formula; symmetry; case; functional; remark; result; measured
SrCrO4; I41/amd; -; MACE-MPA-0 (machine-learned potential); -; bulk elastic modulus 55 GPa; -
rhombohedral bismuth iron oxide; -; external pressure of 6 GPa; HSE06; -; net magnetic moment μ 0.00 μ_B/atom; BiFeO3 (perovskite): saturation moment per atom = 0.01 μB (in a saturating field, 5 K, weak ferromagnetism of canted antiferromagnet, epitaxial film, SQUID magnetometry)
HfPtS4; P2/m, no. 10; -; PBE; -; me* 0.44 m_0; -
ScGaSb2; P3m1; on the lattice of AlGaSb2; PBE; -; calculated Eg 0.75 eV; -
Hf3Ti3C4; P3m1; -; r2SCAN; doubtful: it includes the strain energy of another functional's geometry; E_f -0.85 eV atom⁻¹; -
alpha-ditantalum carbide; -; -2% equibiaxial strain in (0001); WC; -; density of states within about 0.2 eV of the Fermi energy 0.221 states/eV per atom; -
BGaS2; P-6m2, no. 187; -2.4% equibiaxial strain in (0001); LDA; -; "elastic strain energy 15.57 meV atom⁻¹; half-trace of the in-plane stress tensor (compression negative) -6.206 GPa"; -
AsGaInSb; R3m, no. 160; -; PET-MAD-S 1.6 (machine-learned potential); -; E_f -0.23 eV atom⁻¹; -
Cd2Hg6S7Se; Cm, no. 8; -; PET-OMAD-S (machine-learned potential); -; volume per atom 25.6 Å³/atom; -
Fe2HoNi2Si2; Pnnm, no. 58; -; PBE; -; "cell parameter a 7.135 Å; cell parameter along the b axis 7.139 Å; lattice parameter c 3.705 Å"; -
PPbS3; -; ultrathin sheet, strained +4% along both in-plane axes; CHGNet 0.3.0 (machine-learned potential); doubtful; "elastic strain energy 6.256 meV atom⁻¹; mean in-plane 2D stress (positive = tensile) 0.580 N/m"; -
CN2Nb2Ti; P3m1, no. 156; -; PBEsol; -; E_f -1.19 eV atom⁻¹; -
eitelite C2MgNa2O6; -; external pressure of 2.5 GPa; PBE; -; volume per atom 10.5 Å³/atom; C2MgNa2O6 (R-3) at ambient pressure: volume = 10.52 Å³/atom (diffraction)
SSeW; -; ultrathin sheet; WC; -; calculated Eg 1.82 eV; -
AgMgPbZn; F-43m, no. 216; -; LAK; doubtful: it includes the strain energy of another functional's geometry; E_f 0.26 eV atom⁻¹; -
In5P2As2Sb; Imm2; -1.5% biaxial strain in the (001) plane; PBE; -; "elastic strain energy 3.048 meV atom⁻¹; half-trace of the in-plane stress tensor (compression negative) -1.110 GPa"; -
SiO2 (silicon(IV) oxide); C2/c, no. 15; under uniaxial strain of -2.25% in the [100] direction, other dimensions fixed; PBEsol; -; me* 0.54 m_0; SiO2 (amorphous): electron mass = 0.5 m_e (film, tunnelling effective mass, thermally grown thin oxide, Fowler-Nordheim tunnelling)
GaIn3P4; P-4m2, no. 115; +1.6% equibiaxial strain in (001); HSE06@PBE; -; calculated smallest direct gap 1.133 eV; In0.75Ga0.25P (P63mc): band gap = 1.6 eV (nanostructure, 10 K, photoluminescence assigned to band-to-band emission)
Al8C3Ge3; C2/m, no. 12; in the Al8C3Si3 lattice; PBEsol; -; density of states within about 0.4 eV of the Fermi energy 0.231 states/eV per atom; -
ε-dititanium nitride; P42/mnm, no. 136; -; PBEsol; -; density of states within about 0.2 eV of the Fermi energy 0.477 states/eV per atom; -
C4Si3Sn5; Pm, no. 6; -; PET-OMat-S (machine-learned potential); without LO-TO splitting; highest optical phonon frequency at Γ 869 1/cm; -
InP (indium monophosphide); -; -; PBE; -; "ρ 4.576 g/cm³; ⟨dNN⟩ 2.580 Å; cell parameter a 5.959 Å; d_min(In–any atom) 2.580 Å"; density = 4787 kg/m³ (cubic -43m), a = 5.868 Å (zincblende, 77 K)
HfN; Fm-3m; at 9 GPa; PBEsol; -; calculated Eg 0.00 eV; HfN (Fm-3m) at ambient pressure: band gap = 0 eV (a metal, no gap)
AlGaIn2O6; R3, no. 146; -; PBE+D2; -; hole effective mass mh* harmonically averaged over directions 1.942 m_0; -